## Ge1 Ni1 Ti1 (Pnma, orthorhombic)
DFT-PBEsol results
cell parameter a: 6.177 Å
lattice parameter b: 3.709 Å
cell parameter along the c axis: 7.074 Å
density ρ: 7.343 g/cm3
mean nearest-neighbour distance: 2.425 Å
separation of the closest pair of atoms: 2.342 Å
measured: a = 6.244, b = 3.747, c = 7.147 Å (powder, experimental cell quoted from ICSD 53862, on the paper's own axes), density 7.11 g/cm³ (NiTiSi type, 293 K, X-ray density, X-ray diffraction)

## 3R-niobium(IV) sulfide, atomically thin sheet, N = 3 layers
PBE+D3(BJ) results
average DOS within approximately ±0.2 eV of the Fermi level: 0.846 states/eV per atom

## B2 Co1 Mn1 (Pmn2<sub>1</sub>, orthorhombic)
SevenNet-0 (machine-learned potential) results
compression modulus: 249 GPa

## zinc-blende SiGe (F-43m, cubic)
DFT-PBE results
remark: doubtful: it includes the strain energy of another functional's geometry
mixing energy relative to Si and Ge in the Fd-3m structure: 23.20 meV/atom

## HfZrNbN3 (Imm2), neutral Nb vacancy, 30-atom cell
DFT-r2SCAN results
mean outward NN displacement Δr around the defect: 0.086 Å
maximum host-atom displacement: 0.162 Å

## magnesium orthostannate (Pbam, orthorhombic), (100) surface plane, 5.2 Å slab
DFT-HSE06 results
ionization potential (IP): 7.72 eV

## indium orthotantalate, (001) thin film, ca. 8 Å thick
HSE06@PBE results
electron affinity χ: 3.53 eV

## HfC (P63/mmc), (0001) surface, 4.6 Å film
WC results
ionization potential (IP): 3.88 eV

## alpha-quartz beryllium difluoride (P3<sub>1</sub>21, trigonal)
HSE06@PBE results
computed widest DOS gap near the Fermi level E<sub>F</sub>: 10.47 eV
computed occupied-unoccupied gap: 10.47 eV

## 3R-tungsten(IV) sulfide (R3m, rhombohedral)
HSE06@PBE results
computed electronic band gap: 1.35 eV
measured: optical gap 2.07 eV (3R)

## S6 Se1 Sn2 Ta1 Te1 V1 (P3m1, trigonal)
HSE03 results
net spin moment: 0.13 μ_B/atom

## Al1 Ga5 N6 (Cm, monoclinic), point defect In<sub>Ga</sub> (site 2 of 5), substituted fraction x = 1/20
DFT-r2SCAN results
computed widest DOS gap near the Fermi level E<sub>F</sub>: 2.505 eV
computed occupied-unoccupied gap: 2.505 eV